DFT results

Task: estimate the HSE06 result for monoclinic Ga2La4Si5Ge (C2, #5).
Answer: volume 22.2 Å³ per atom

Task: estimate the MACE-MPA-0+D3(BJ) (machine-learned potential) result for monoclinic InAcTe2 (P2_1/m, #11).
Answer: volume 32.1 Å³ per atom

Task: estimate the HSE06 result for monoclinic HgZn2PbSe2Te2 (Cm, #8).
Answer: volume 30.4 Å³ per atom

Task: estimate the r2SCAN+rVV10 result for Cu3Au-type Pt3V (+3% uniaxial strain parallel to [001]).
Answer: volume 14.9 Å³ per atom
When unstrained Pt3V (Pm-3m) is measured, the volume is 14.49 Å³/atom (diffraction).

Q: What does PBEsol give for tetragonal GaZn2CaSi (I-4m2, #119)?
A: The volume is 17.9 Å³ per atom.

Q: What does PBEsol give for Y3Rh2Ag (P4/mmm) (+1.5% biaxial strain in the (001) plane)?
A: The volume is 20.8 Å³ per atom.

Task: estimate the HSE06 result for Ba2BN2H (R-3m).
Answer: volume 22.1 Å³ per atom

Q: What does PBEsol give for tetragonal LiNaTeO4 (I-4, #82) (+0.8% uniaxial strain parallel to [110])?
A: The volume is 16.4 Å³ per atom.

Task: estimate the PET-MAD-S 1.6 (machine-learned potential) result for rhombohedral LuNaPo2 (R-3m, #166) (+0.8% uniaxial strain parallel to [11-20]).
Answer: volume 32.4 Å³ per atom

Q: What does PBEsol give for hexagonal ScTe (P6_3/mmc, #194) (pressurized to 3 GPa)?
A: The volume is 23.4 Å³ per atom.
When ScTe (P63/mmc) at ambient pressure is measured, the volume is 24.71 Å³/atom (293 K, diffraction).

Task: estimate the r2SCAN result for Ru2Ge (Immm).
Answer: volume 14.4 Å³ per atom

Q: What does r2SCAN give for cubic ordered Sc0.75In0.25N (Pm-3m, #221) (-3% uniaxial strain parallel to [111])?
A: The volume is 11.6 Å³ per atom.

Task: estimate the r2SCAN+D3(BJ)-ATM result for cubic RuLuNaH6 (F-43m, #216).
Answer: volume 8.9 Å³ per atom

Q: What does LDA give for tetragonal CuAuCaGe2 (I-4m2, #119)?
A: The volume is 18.1 Å³ per atom.

Q: What does r2SCAN+SOC give for monoclinic WGeSi (C2/c, #15)?
A: The volume is 14.2 Å³ per atom.

Q: What does PBEsol give for monoclinic ordered Ge0.25Si0.75 (P2/m, #10) (-1.5% biaxial strain parallel to (010))?
A: The volume is 20.2 Å³ per atom.

Task: estimate the SCAN+rVV10 result for CoCuGa2 (I-4m2).
Answer: volume 12.1 Å³ per atom

Task: estimate the LDA result for Y2AlSi2 (Immm) (-0.5% biaxial strain in the (001) plane).
Answer: volume 19.2 Å³ per atom
Experimentally, unstrained Y2AlSi2 (Immm) has a volume of 20.17 Å³/atom (diffraction).

Task: estimate the rMS-RPBEl result for cubic ScLuY6O2 (Fm-3m, #225).
Answer: volume 23.9 Å³ per atom

Task: estimate the r2SCAN-L result for tetragonal Ir2YB2C (I4/mmm, #139).
Answer: volume 12.6 Å³ per atom

Q: What does r2SCAN+D3(BJ)-ATM give for monoclinic NbZrCN (P2_1/m, #11)?
A: The volume is 11.7 Å³ per atom.

Task: estimate the BEEF-vdW result for m-ZrO2.
Answer: volume 12.1 Å³ per atom
Experiment gives ZrO2 (P21/c) a volume of 11.70 Å³/atom (diffraction).

Q: What does HSE06 give for tetragonal Al4NSb3 (I-42m, #121) (+4.5% uniaxial strain parallel to [110])?
A: The volume is 23.1 Å³ per atom.

Task: estimate the vdW-DF3-opt2 result for rock-salt GaN (Fm-3m, #225).
Answer: volume 9.6 Å³ per atom
In experiments on GaN (P63mc), the volume is 11.52 Å³/atom (diffraction).